Sn₂Cs₄Cl₄IBr₃ in No. 38
functional: PBEsol
calculated energy gap: 1.29 eV

WV₂O₈ in No. 1, ordered, space group P1, 75% unlike pairs
functional: PBEsol+U
calculated energy gap: 1.48 eV

UAl2 in Fd-3m
functional: PBEsol+SOC
calculated energy gap: 0.00 eV
lab value: band gap = 0 eV (a metal, no gap)

LuMn6Se8 in Fm-3m, +1% uniaxial strain along [111]
functional: HSE06
remark: not the ground state
calculated energy gap: 0.00 eV

SnBaO₃ in No. 148, at p = 20 GPa
functional: BLYP+D3
calculated energy gap: 2.95 eV
lab value: SnBaO3 (Pm-3m) at ambient pressure: band gap = 3.0 eV

AlYI in No. 164
functional: LDA
calculated energy gap: 0.00 eV

SnLa₂N₂Se₂ in No. 139
functional: HSE12
calculated energy gap: 1.54 eV

PdFe₇ in No. 139, at the lattice parameters of Fe₇Ni
functional: HSE12s
calculated energy gap: 0.00 eV

In3GaAl3P7 in R3m
functional: r2SCAN
calculated energy gap: 1.51 eV

Cu₃SrGe₄O₁₂ in No. 204, (001) biaxial strain, ε∥ = +2%, ε⊥ = 0
functional: PBEsol
calculated energy gap: 0.65 eV

Ga₆Co₆Mn in No. 71
functional: r2SCAN
calculated energy gap: 0.00 eV

Cu₄HfSc₅ in No. 123
functional: HSE06
calculated energy gap: 0.00 eV

Re₅Ta₄Ti in No. 123, at the lattice parameters of TiTa₄Mn₅
functional: PBEsol
calculated energy gap: 0.00 eV

stannite Cu2ZnGeSe4 in I-42m, -1% biaxial strain in the (100) plane
functional: OFR2
calculated energy gap: 0.00 eV
lab value: unstrained Cu2ZnGeSe4 (I-4): band gap = 1.38 eV (powder, diffuse reflectance)

Sn2H2Cl4 in P21/c, -1% biaxial strain in the (001) plane
functional: rVV10
calculated energy gap: 2.79 eV

Au₂Pd₆W in No. 12
functional: HSE06
calculated energy gap: 0.00 eV

Ir₄CrV₃Mn₈ in No. 221, at the lattice parameters of Ti₈V₃CrIr₄
functional: r2SCAN
remark: doubtful
calculated energy gap: 0.00 eV

tetragonal W₅Si₃
functional: HSE06
calculated energy gap: 0.00 eV
lab value: band gap = 0 eV (a metal, no gap)

Mg2Zn3Se4Te in Imm2
functional: PBEsol
calculated energy gap: 1.18 eV

In3Al3P2As4 in P3m1, -0.75% biaxial strain in the (0001) plane
functional: HSE06
calculated energy gap: 1.38 eV

Ga₂Si₄O₁₁ in No. 2
functional: HSE06+D3
calculated energy gap: 5.62 eV

HfNb2MoC4 in C2/m, -1.5% uniaxial strain along [001]
functional: HSE06
calculated energy gap: 0.00 eV

AsGaCl₆ in No. 148
functional: DD-r2SCANH
calculated energy gap: 3.31 eV

CuMg₃O₄ in No. 65
functional: WC
calculated energy gap: 0.00 eV

Ga₂NiCo₃ in No. 164
functional: PBEsol+DMFT
calculated energy gap: 0.00 eV

Cd₂UO₅ in No. 15, (001) biaxial strain, ε∥ = +3%, ε⊥ = 0
functional: HISS+SOC
calculated energy gap: 4.50 eV

CH₄N₂Te in No. 62
functional: B3PW91
calculated energy gap: 3.99 eV

Sn₄Pd₂CaSrSi₂ in No. 5
functional: HSEsol
calculated energy gap: 0.00 eV

PdSi4 in Ccce
functional: r2SCAN
calculated energy gap: 0.00 eV

IrTiSi in No. 62, uniaxial strain ε = -0.5% along [001]
functional: PBEsol
calculated energy gap: 0.00 eV

Al₂Ag₄Y₃ in No. 12
functional: HSE06
calculated energy gap: 0.00 eV

SnHg3S4 in P-43m, +2% biaxial strain in the (001) plane, other dimensions held
functional: HSE06
calculated energy gap: 1.01 eV